formula, space group, system, method, remark, magnetic moment per atom [μ_B/atom], experimental value
intermetallic MnCo6Pt, "P4/mmm, #123", -2% uniaxial strain parallel to [110], DFT-PBEsol, doubtful, 0.65, -
intermetallic Co4InTl, "P-6m2, #187", at a pressure of 2 GPa, DFT-PBE, -, 0.69, -
BiVO2Se2, "Cmmm, #65", constrained to the BiTaO2Se2 lattice, DFT-PBE, -, 0.09, -
hafnium cobalt nickel silicide (HfCo2NiSi4), "Pm, #6", constrained to the HfCo2PdSi4 lattice, DFT-PBE, -, 0.01, -
V2SbTe, "P-6m2, #187", constrained to the Cr2SbTe lattice, DFT (r2SCAN), -, 1.16, -
vanadium ruthenium silicide (VRuSi), "P-62m, #189", -, r²SCAN+rVV10, -, 0.40, -
potassium sodium nickel fluoride (KNaNiF4), "I4mm, #107", -, vdW-DF-cx, -, 0.29, -
titanium vanadium oxide (TiV3O8), "P2/m, #10", -, vdW-DF-C09, -, 0.25, -
Ba2GaFeO4F2, "I4/mmm, #139", constrained to the Ba2ScGaO4F2 lattice, DFT (r2SCAN), -, 0.50, -
cobalt(II) sulfide, "P4/nmm, #129", -, PBE+D3(BJ), -, 0.19, -
lead iron zirconium oxide (PbFe2ZrO6), "R3, #146", +2% uniaxial strain parallel to [0001], DFT-PBEsol, -, 0.00, -
intermetallic MnFe3Pt2Pd2, "Pmmm, #47", -, DFT-PBE, -, 1.67, -
Na8Tl6Co2O9, P-3, -, DFT (r2SCAN), -, 0.24, -
molybdenum vanadium telluride (MoVTe4), "P-6m2, #187", -, DFT (LDA), -, 0.13, -
nickel manganese selenide (Ni6MnSe8), "Fm-3m, #225", -, DFT (LDA), -, 0.15, -
intermetallic IrPtCo2Cu2, "P3m1, #156", +1.5% uniaxial strain parallel to [0001], DFT (LDA), -, 0.60, -
HfVSe4, Pc, -, DFT-PBE, -, 0.17, -
vanadium indium oxide (V2InO5), "Pmmn, #59", -, DFT (r2SCAN), -, 0.38, -
Ge2MnTe4, -, 2D sheet, DFT (LDA), -, 0.36, -
L21 MnCo2Ge, -, -, DFT (r2SCAN), -, 1.26, saturation moment per atom 1.33 μB (bulk)
intermetallic PtNiCu2, "Cm, #8", -, DFT (r2SCAN), doubtful, 0.16, -
rhombohedral FeF3, R-3c, -, DFT (LDA), -, 0.00, -
MnFeCo3Ni3, R-3m, "+1.6% biaxial strain in the (0001) plane, other dimensions held", DFT (r2SCAN), -, 1.71, -
lithium iron niobium oxide (LiFeNbO4), "Imma, #74", -2.4% uniaxial strain parallel to [100], DFT (LDA), -, 0.57, -
titanium scandium aluminum oxide (Ti2ScAlO6), "P4/mmm, #123", -, DFT-PBE, -, 0.20, -
vanadium tin sulfide (VSnS4), "P2/m, #10", -, r²SCAN+rVV10, not the ground state, 0.00, -
praseodymium(III) oxide, "P6/mmm, #191", -, hybrid DFT (HSE06), -, 0.80, -
iron cobalt nickel boride (Fe2CoNiB2), "Fmm2, #42", -, revPBE, -, 0.86, -
palladium chromium oxide (PdCrO2), "C2/m, #12", -, DFT (LDA), -, 0.00, -
LuMn4Cu3O12, Im-3, -, PBE+U, -, 0.80, -
intermetallic FeCoNi, "P3m1, #156", -2% uniaxial strain parallel to [0001], DFT (LDA), -, 1.31, "unstrained Fe0.333Co0.333Ni0.333 (alloy, Fm-3m): saturation moment per atom 1.702 μB (5 K, SQUID magnetometry)"
LiMgZnMn3O8, "R3m, #160", under biaxial strain of -2.25% in the (0001) plane, optB88-vdW, -, 0.57, -